Formula & Symmetry & System & Method & Remark & Result & lab value \\
\hline
Al$_2$LiY$_3$ & P4/mmm & - & PET-MAD-S 1.6 (machine-learned potential) & - & energy of formation -0.30 eV/atom & - \\
BiCdSrK$_2$Sb & I2$_1$2$_1$2$_1$ & at the lattice parameters of K$_2$CaCdBiSb & GGA-PBEsol & without LO-TO splitting & top optical phonon 171 cm-1 & - \\
scheelite-type yttrium orthovanadate & I4$_1$/a & - & HSE & - & computed band gap 4.40 eV & YVO4 (I41/amd): band gap 3.8 eV \\
ordered PtGeTe$_{0.25}$S$_{0.75}$ & R3 & - & GGA-PBEsol & - & energy of formation -0.57 eV/atom & - \\
InAg$_2$Cu & I4/mmm & - & optB86b-vdW & - & density of states within about 0.2 eV of the Fermi level 0.305 states/eV per atom; mean Fermi velocity 11.60 10⁵ m/s & - \\
zirconia (ZrO$_2$) & P4$_2$/nmc & - & vdW-DF2 & - & volume 12.2 Å³/atom & volume 11.16 Å³/atom (diffraction) \\
Mg3NbSbO8 & R3m & - & HSE & - & mean electron mass 0.40 m_e & - \\
Cs$_2$GeClBr$_5$ & I4mm & - & LDA & - & volume 30.1 Å³/atom & - \\